Simulation summary

r2SCAN+rVV10 predicts that orthorhombic SnVF8 (Cmmm) has a bulk modulus of 59 GPa.
DFT-r2SCAN gives rhombohedral CoF3 (R-3c) a volume of 12.0 Å³/atom. Measurements on it find a volume of 12.09 Å³/atom (diffraction).
PBE0 gives tetragonal Ba2ZnF6 (I4/mmm) a calculated least direct gap of 8.92 eV, a density of 5.45 g/cm³ and an energy above competing phases of 26 meV/atom.
r2SCAN0 predicts that α-quartz SiO2 (P3_221) has a volume of 12.5 Å³/atom. In experiments on SiO2 (P3221), the volume is 12.54 Å³/atom (diffraction).
DFT-PBE gives cubic SrPd3O4 (Pm-3n) a density of 7.62 g/cm³, an energy above competing phases of -81 meV/atom, a cohesive energy of 4.29 eV/atom and a states at Fermi level of 0.16 per eV per atom.
DFT-r2SCAN gives NpSi (Pnma) a largest atomic moment of 3.86 μB and a size of the spin polarisation at Fermi level of 4 %.
DFT-r2SCAN predicts that monoclinic Co3Se2 (C2) has a density of 6.84 g/cm³, a cohesive energy of 3.83 eV/atom and a states at Fermi level of 0.365 per eV per atom.
PBEsol, fully quasi-harmonic gives LaTaO4 (Cmc21) a mean linear thermal expansion at 300 K in the full quasi-harmonic approximation by PBEsol of 4.1 10⁻⁶/K. When LaTaO4 (layered perovskite) is measured, the linear thermal expansion coefficient is 5.33 10⁻⁶/K (dilatometry).
DFT-r2SCAN predicts that orthorhombic Cs2CuCl4 (Pnma) (remark: the magnetic order is undecided) has a net magnetic moment of 0.00 μB/atom. In the lab, Cs2CuCl4 (I4/mmm) shows a saturation moment per atom of 0.1457 μB (along c, 2 K, magnetometry).
DFT-PBE gives orthorhombic HfRe2BC (Cmcm) a density of 15.09 g/cm³, an energy above competing phases of 200 meV/atom, a cohesive energy of 7.56 eV/atom and a states at Fermi level of 0.54 per eV per atom.
DFT-PBE gives orthorhombic RbBaInTe3 (Cmcm) a volume of 45.2 Å³/atom.
DFT-r2SCAN gives cubic ScCo3C (Pm-3m) (spin-paired calculation) a calculated band gap of 0.00 eV.